DFT results

compound	symmetry	theory	remark	result	lab value
C15 TaV2	Fd-3m	vdW-DF-cx	-	spin moment of Ta 0.00 μB; spin moment of V 0.00 μB	-
chalcopyrite AgFeSe2	-	r²SCANh	in its own antiferromagnetic order	net magnetic moment 0.0 μB per atom	-
tetragonal Ba4Ga4SnSe12	P-42_1c	optB86b-vdW	-	volume 29 Å³ per atom	volume 28.69 Å³/atom (153 K, diffraction)
zinc-blende GaSb	-	GGA-PBEsol	-	volume 29 Å³ per atom	-